## 2H-AgCoO<sub>2</sub> (space group P6<sub>3</sub>/mmc, No. 194), +2.25% biaxial strain in the (0001) plane, other dimensions held
DFT-PBEsol results
lowest zone-center optical phonon frequency (negative if imaginary): 47.16 1/cm

## ScAlN<sub>2</sub> (space group C2/m, No. 12), -1.6% biaxial strain in the (010) plane
CHGNet 0.3.0 (machine-learned potential) results
elastic strain energy: 6.017 meV/atom
average in-plane normal stress (+ tensile, − compressive): -5.972 GPa

## LiBeN (space group P2<sub>1</sub>/c, No. 14)
r²SCAN+D4 results
calculated bandgap: 3.24 eV

## NbO2 (space group I41/amd), +1% uniaxial strain along [110], other dimensions held
DFT (r2SCAN) results
average nearest-neighbor distance: 2.017 Å
shortest O–neighbor distance in the first coordination shell: 2.017 Å
distance from O to its farthest first-shell neighbor: 2.148 Å

## SiSn (space group P-6m2)
GFN1-xTB (tight binding) results
incompressibility: 69 GPa

## Zr<sub>2</sub>NbC (space group P6<sub>3</sub>/mmc, No. 194)
PET-OMat-S (machine-learned potential) results
volume per atom: 17.4 Å³/atom

## natrite (Na<sub>2</sub>CO<sub>3</sub>), +2.4% biaxial strain in the (001) plane
DFT-PBE results
volume per atom: 12.3 Å³/atom
expt.: unstrained Na2CO3 (C2/m): volume = 11.39 Å³/atom (110 K, diffraction)

## Hf<sub>4</sub>NbN<sub>5</sub> (space group R-3m, No. 166)
MACE-MPA-0 (machine-learned potential) results
Hill shear modulus: 123.1 GPa
VRH Young's modulus: 322.2 GPa
stiffness matrix element C11: 434.5 GPa
stiffness matrix element C12: 189.8 GPa
stiffness matrix element C13: 215.9 GPa
stiffness matrix element C33: 409.6 GPa

## 3C-SiC (space group F-43m, No. 216), +0.5% biaxial strain in the (111) plane
HSE06@PBE results
calculated E<sub>g</sub> (direct): 5.715 eV
expt.: unstrained SiC (3C, F-43m): smallest direct gap = 6.0 eV (298 K)

## SmMn2Si2 (space group I4/mmm), -3% biaxial strain in the (001) plane
DFT-PBEsol results
volume per atom: 15.1 Å³/atom

## NaCrF<sub>4</sub> (space group P2<sub>1</sub>/c, No. 14)
PBE+U results
volume per atom: 13.4 Å³/atom
expt.: volume = 12.66 Å³/atom (diffraction)

## YVO<sub>3</sub> (space group Imma, No. 74), +2% uniaxial strain along [010], other dimensions held
DFT-PBEsol results
average nearest-neighbor distance: 2.030 Å
shortest O–neighbor distance in the first coordination shell: 1.965 Å
distance from O to its farthest first-shell neighbor: 2.205 Å